DFT results

According to DFT (PBEsol), a neutral Co-on-Ni antisite in TiCo₂Ni [P4/mmm, No. 123] (32-atom cell) has a density of states within about 0.4 eV of the Fermi level of 1.020 states/eV per atom, a spin polarisation near the Fermi level of -43.93 %, a net spin moment of the cell of 14 μB and a largest spin moment on one atom of 0.946 μB.
At the r2SCAN meta-GGA level, the (001) surface plane of La₄Y₄Sc [I4/mmm, No. 139] (7.6 Å film) shows a density of states within about 0.2 eV of the Fermi level of 1.923 states/eV per atom.
At the r2SCAN+rVV10 level, a substitutional Zn impurity at the In site in InSnSb [P3m1, No. 156] (1 in 9) (remark: doubtful: it includes the strain energy of another functional's geometry) shows a substitution energy of 0.45 eV.
According to SevenNet-0 (machine-learned potential), KAsSeO6 [P312] has an elastic constant C44 of 17.24 GPa, a Poisson's ratio (Hill average) of 0.281, a longitudinal speed of sound in a polycrystal of 5.399 km/s, a transverse speed of sound in a polycrystal of 2.981 km/s and an elastic Debye temperature of 408.9 K.
According to r2SCAN+D3(BJ)-ATM, the (010) surface plane of ScNbO₄ [C2/c, No. 15] (15.7 Å film) (remark: doubtful: the cells may differ in a second way, such as a distortion that only some of them made, so their differences needn't come from the stated change) has an ionization energy of 7.21 eV.
According to rVV10, a substitutional Re impurity at the Bi site in kawazulite (Bi₂Te₂Se) (1 in 14) (remark: doubtful: the cell isn't fully relaxed) has a substitution energy of 2.55 eV.
At the HSE03 level, CaGe2P2 [C2/m] shows a computed band gap of 0.00 eV.
According to r2SCAN meta-GGA, a neutral Li-on-Ti antisite in LiTiNO [Pmmn, No. 59] (32-atom cell) (remark: doubtful: the moment doesn't fit the electron count, so bands are partly filled on this k-mesh) has a net spin moment of the cell of 1.875 μB and a largest spin moment on one atom of 0.289 μB.
According to r2SCAN meta-GGA, LuPd₂Si₂ [I4/mmm, No. 139] has a lattice constant a of 4.076 Å and a lattice constant c of 9.936 Å.
At the PET-MAD-S 1.6 (machine-learned potential) level, Ti substituting for Zr in Hf3Zr2Ge3 [P63/mcm] (1 in 8) shows a substitution energy of 0.04 eV.
At the HSE06 hybrid DFT level, the (100) surface plane of Mg₂Au₃Ag₄ [C2/m, No. 12] (8.7 Å film) shows a density of states within about 0.2 eV of the Fermi level of 0.247 states/eV per atom.
At the HSE06 hybrid DFT level, the (010) surface plane of TaNbMnB₄ [Imm2, No. 44] (8.0 Å film) shows a net magnetic moment of 0.41 μB/atom.
At the HSE06 hybrid DFT level, a substitutional Pt impurity at the Sn site in chalcopyrite CdSnP₂ [I4̄2d, No. 122] (1 in 8) shows a substitution energy of 1.42 eV.
According to OFR2, the (100) surface plane of TiWNi₂Si₂ [P2₁/m, No. 11] (12.1 Å film) has a work function of 2.93 eV.
According to DFT-LDA, the (110) surface plane of La₂NiGa₆ [Fm3̄m, No. 225] (9.4 Å film) has a density of states within about 0.2 eV of the Fermi level of 0.457 states/eV per atom.
According to HSE06 hybrid DFT, the (110) surface plane of Ti₄VGa₅ [P4/mmm, No. 123] (3.9 Å film) has a work function of 3.79 eV.
At the r2SCAN meta-GGA level, the (110) surface plane of ScRhCuAl [F4̄3m, No. 216] (6.5 Å film) shows a work function of 4.04 eV.
According to SCAN+rVV10, a neutral Sb vacancy (4-fold site) in MgLaSb2 [P4/nmm] (32-atom cell) has a density of states within about 0.4 eV of the Fermi level of 0.441 states/eV per atom.
According to r2SCAN meta-GGA, Ni₂B [I4/mcm, No. 140] has a volume of 8.5 Å³/atom. Measurements on it find a volume of 8.82 Å³/atom (diffraction).
At the mBEEF level, the neutral Pd vacancy (site 2 of 5) in HfPd₁₄Ag [P4/mmm, No. 123] (32-atom cell, from the pure elements) (remark: doubtful: it includes the strain energy of another functional's geometry) shows a formation energy of 0.96 eV.
At the DFT (PBEsol) level, LiCuZnHfS₄ [P222, No. 16] shows a formation energy of -1.01 eV/atom.
At the r2SCAN meta-GGA level, the neutral C vacancy (next to 6 Nb) in HfNbCN [P3m1, No. 156] (32-atom cell) shows a mean outward shift of the defect site's first shell of neighbours of 0.034 Å and a largest shift of a host atom of 0.107 Å.
According to HSE06 hybrid DFT, Sn substituting for Pb (5-fold site) in Cs3NaPb4 [P21/m] (1 in 16) (remark: doubtful: it includes the strain energy of another functional's geometry) has a substitution energy of 0.01 eV.
At the DFT (PBEsol) level, the neutral N interstitial in Ca₃IrSn₃ [P1̄, No. 2] (28-atom cell) shows a density of states within about 0.4 eV of the Fermi level of 0.453 states/eV per atom.
According to HSE06 hybrid DFT, the (10-10) surface of MgLa3Zn4 [R-3m] (5.8 Å film) has a computed band gap of 0.00 eV.
At the r2SCAN+rVV10 level, a neutral vanadium-on-Hf antisite (next to 1 C and 5 N) in Hf₃VCN₃ [Amm2, No. 38] (32-atom cell, from the pure elements) (remark: doubtful: it includes the strain energy of another functional's geometry) shows a formation energy of 1.67 eV.
At the r2SCAN meta-GGA level, V₄CoOs₃ [Im3̄m, No. 229] shows a net magnetic moment of 0.52 μB/atom.
According to r2SCAN meta-GGA, a (112̄0) slab of KTl (about 11 Å thick, with In for the outermost Tl) has a work function of 2.53 eV.
At the DFT (PBEsol) level, the neutral Ga vacancy (site 7 of 7) in Ga₇P₃AsSb₃ [Cm, No. 8] (42-atom cell, from the pure elements) shows a formation energy of 1.97 eV.
According to MS-PBEl, Hf₂VC₃ [P3̄m1, No. 164] has a density of states within about 0.4 eV of the Fermi level of 0.317 states/eV per atom.
At the DFT-LDA level, LaZn2Al2 [I4/mmm] shows a density of states within about 0.4 eV of the Fermi level of 0.298 states/eV per atom.
According to AM05, VNiPtSi3 [I212121] has a net magnetic moment of 0.10 μB/atom.